Simulation summary

[r2SCAN] TaWMo4 (Cmmm) (remark: without LO-TO splitting): top optical phonon = 284 cm-1
[HSE06] AgHg2BSe2S2 (Pmn2_1): calculated band gap = 1.21 eV
[SevenNet-l3i5 (machine-learned potential)] Ta2W2Mo (I4mm): volume = 16.8 Å³/atom
[PBEsol] cadmium germanium phosphide chalcopyrite, -2% (110) biaxial strain: calculated smallest direct gap = 0.948 eV; vs measured: unstrained CdGeP2 (I-42d): band gap 1.8 eV
[r2SCAN] NbRh2Hg (I4/mmm), -2% biaxial strain in the (001) plane (remark: without LO-TO splitting): top optical phonon = 201 cm-1
[HSE12s] CsGaGeBrCl5 (P1), on the lattice of RbGaGeBrCl5: calculated smallest direct gap = 4.248 eV
[r²SCAN+rVV10] ScPdSi (P-62m): energy of formation = -1.03 eV/atom
[r2SCAN] MgAuAs (P63mc): energy of formation = -0.39 eV/atom
[rev-vdW-DF2] zirconium disulfide (ZrS2) (R-3m), +3% (0001) biaxial strain: energy relative to the unstrained cell = 17.85 meV/atom, mean in-plane stress, positive in tension = 4.053 GPa
[HSE06+D3(BJ)] PtNbSe4 (P2/m): calculated band gap = 0.00 eV
[PBEsol] scandium(III) telluride (Sc2Te3) (Immm): volume = 28.8 Å³/atom; vs measured: Sc2Te3 (Fddd): volume 29.41 Å³/atom (298 K, diffraction)
[PBEsol] Ga2AlB3N2Sb4 (Cm), in the Ga2AlB3N2As4 lattice: mean distance to the nearest neighbour = 1.961 Å, mean distance from the Sb site to its first shell of neighbours = 2.346 Å
[r2SCAN] MgCd6SeTe6 (R3m): hole mass (harmonic mean over directions) = 0.275 m_e
[r2SCAN] ZnSiSb2 (Pna2_1) (remark: doubtful): mean electronic relative permittivity = 13.40, long-wavelength refractive index (mean over directions) = 3.660
[r2SCAN] antiperovskite Sc3InN (Pm-3m): volume = 17.8 Å³/atom; vs measured: volume 17.60 Å³/atom (diffraction)
[LDA] Cd6SeTe5 (R3): volume = 32.5 Å³/atom
[PBEsol] Rb4K2OTe2 (I4/mmm): energy of formation = -1.01 eV/atom
[optPBE-vdW] ZrAgGa (P6_3/mmc): density of states within about 0.4 eV of the Fermi level = 0.704 states/eV per atom
[AM05] ScNb2Zn6 (P6/mmm) (remark: doubtful: it includes the strain energy of another functional's geometry): energy of formation = -0.15 eV/atom
[PET-OMat-S (machine-learned potential)] TiRu2RhAl2 (P4mm): elastic constant C44 = 89.47 GPa, Poisson's ratio (Hill average) = 0.280, longitudinal speed of sound in a polycrystal = 6.371 km/s, transverse speed of sound in a polycrystal = 3.520 km/s, elastic Debye temperature = 484.9 K
[PBEsol on HSE06 bands+SOC] SnGe2Si5 (P-42m), +1% uniaxial strain along [001] (remark: doubtful): electron mobility at 300 K (mean over directions) = 3771 cm²/(V s), electron mobility at 300 K (along the stress) = 2806 cm²/(V s), electron mobility at 300 K (across the stress, on average) = 4253 cm²/(V s)
[PET-MAD-S 1.6+D3(BJ) (machine-learned potential)] Cd2Mg3STe4 (R3m): shear modulus (Hill average) = 13.26 GPa, Young's modulus (Hill average) = 35.83 GPa, elastic constant C11 = 61.88 GPa, elastic constant C12 = 30.21 GPa, elastic constant C13 = 27.27 GPa, elastic constant C33 = 68.70 GPa
[PBEsol+DMFT] HfTiInN (P-3m1): largest lasting moment of a d shell in the paramagnet = 0.130 μB, largest instantaneous moment of a d shell = 1.567 μB, mass enhancement of the quasiparticles = 1.151
[PBEsol+U] MgFeF6 (R-3): calculated band gap = 0.00 eV
[SCAN] WFe3Si2 (P4/mmm): density of states within about 0.4 eV of the Fermi level = 0.453 states/eV per atom
[PBEsol] iron dicarbide (FeC2) (Cmmm), in the FeB2 lattice: density of states within about 0.4 eV of the Fermi level = 0.711 states/eV per atom, spin polarisation near the Fermi level = -34.60 %, highest zone-centre vibration of the computed cell = 1386 cm⁻¹, largest spin moment on one atom = 0.476 μB
[PBEsol] YScCu2 (Fm-3m): density of states within about 0.2 eV of the Fermi level = 0.627 states/eV per atom, mean Fermi velocity = 4.570 10⁵ m/s, Drude plasma energy (mean over directions) = 4.983 eV, resistivity times mean free path, ρλ (mean over directions) = 10.52 10⁻¹⁶ Ω m²
[OFR2] NiCu3Mg2 (P-3m1): volume = 13.5 Å³/atom
[CHGNet 0.3.0 (machine-learned potential)] iridium monoboride (IrB) (Cmcm): volume = 10.6 Å³/atom
[r2SCAN] ordered Al0.25In0.375Ga0.375N (P3m1): energy of formation = -0.59 eV/atom
[r²SCAN+D3(BJ)] ScPt2Zn3 (P6/mmm), -0.5% (0001) biaxial strain: density of states within about 0.2 eV of the Fermi level = 0.520 states/eV per atom, energy relative to the unstrained cell = 0.595 meV/atom, mean in-plane stress, positive in tension = -1.307 GPa
[HSE06] silver gallium sulfide (AgGaS2) (R-3m) (remark: doubtful: it includes the strain energy of another functional's geometry): energy of formation = -0.47 eV/atom; vs measured: AgGaS2 (I-42d): formation enthalpy -302.8 kJ/mol (298 K, EMF)